Simulation summary

formula	space group	expt.	theory	calculated E_gap [eV]
Li5NiO4	Aea2, no. 41	-	r2SCAN+U	1.87
alpha-rubidium azide	-	-	r²SCAN	4.70
Ca2MnF6	P-3m1, no. 164	-	HSE	6.41
lithium calcium germanate	I-42m, no. 121	-	HSE	6.18
ZnAlSbTe	Pmn21, no. 31	-	HSE	2.18
ScAl3N4	Amm2	-	HSE	4.12
aluminum monosulfide	R3m, no. 160	-	HSE	2.38
Cu2ZnIn2S5	Cm, no. 8	-	HSE	1.16
Cs2Ni2RhSe4	C2/m, no. 12	-	HSE	1.43
Y3IrO6	R-3, no. 148	-	GW (G0W0 from HSE06)	4.66
Y4InN3	P63/mmc, no. 194	-	HSE	0.00
Na2SnAs2S6	P-3	-	HSE	1.62
ZnBe2Se3	Cc, no. 9	-	GW (G0W0 from HSE06)	4.39
Ni4Sb	I4/m	-	r²SCAN	0.00
Zr3IrN	Cmcm	-	r²SCAN	0.00
Ca3FeO6	R-3, no. 148	-	r²SCAN	0.00
Zr2MoO6	C2/m, no. 12	-	HSE	1.75
chromium orthovanadate-III	-	band gap = 2.62 eV (orthorhombic CrVO4-type (phase III), powder, 300 K, optical absorption)	r2SCAN+U	2.44
BeZnSi2P4	I-4, no. 82	-	HSE	1.97
Ti3Se4	P63/m, no. 176	Ti3Se4 (C2/m): band gap = 0 eV (metallic, no gap)	r²SCAN	0.00
Sr2ZnN2	I4/mmm	-	HSE	1.69
RuAsTe	P21/c, no. 14	-	G0W0 with spin-orbit coupling	1.32
NbSbO5	C2/c, no. 15	-	HSE	3.83
CaSiAs2	I-42d, no. 122	-	HSE	1.54